Computed values

cubic Ni4N [P-43m, no. 215]
functional: SevenNet-0 (machine-learned potential)
atomic volume: 10.8 Å³/atom

tetragonal Cs2CuCrF6 [I4/mmm, no. 139]
functional: DFT-r2SCAN
computed k-mesh bandgap (can be wider than the actual bandgap, values under 0.1 eV given as 0): 1.55 eV

AgCrS2 [C2/m], +2.4% biaxial strain in the (001) plane
functional: AM05
largest local spin magnetic moment μ_spin: 2.538 μ_B
lab value: AgCrS2 (R3m): ordered moment 2.66 μB (for Cr, at 1.5 K, by neutron diffraction, on a powder)

hexagonal W2CO [P-6m2, no. 187], 15 GPa
functional: PET-MAD-S 1.6 (machine-learned potential)
atomic volume: 10.2 Å³/atom

trigonal ordered InSe0.75S0.25 [P3m1, no. 156], P3m1 ordering, 17% unlike pairs
functional: PET-OMat-S+D3(BJ) (machine-learned potential)
atomic volume: 28.5 Å³/atom

ordered W0.5Mo0.5SSe, 2D sheet
functional: PBEsol+SOC
ionization potential (IP): 5.35 eV

rhombohedral BiFeO3 [R3c, no. 161], +1% equibiaxial strain in (0001), other strain components zero
functional: DFT-PBE
remark: not the ground state
near-Fermi-level density of states (DOS, window half-width ≈ 0.2 eV): 0.547 states/eV per atom
spin polarization around the Fermi energy: -48.83 %
largest local spin magnetic moment μ_spin: 3.629 μ_B
lab value: BiFeO3 (R3c): ordered moment 3.9 μB (for Fe, give or take 0.2, including the spin that spreads onto neighbouring oxygen, at 5 K, by inelastic neutron scattering, on a single crystal)

trigonal ordered Sn0.5Si0.5S2 [P3m1, no. 156]
functional: r2SCAN+D3(BJ)
ΔHf: -0.57 eV per atom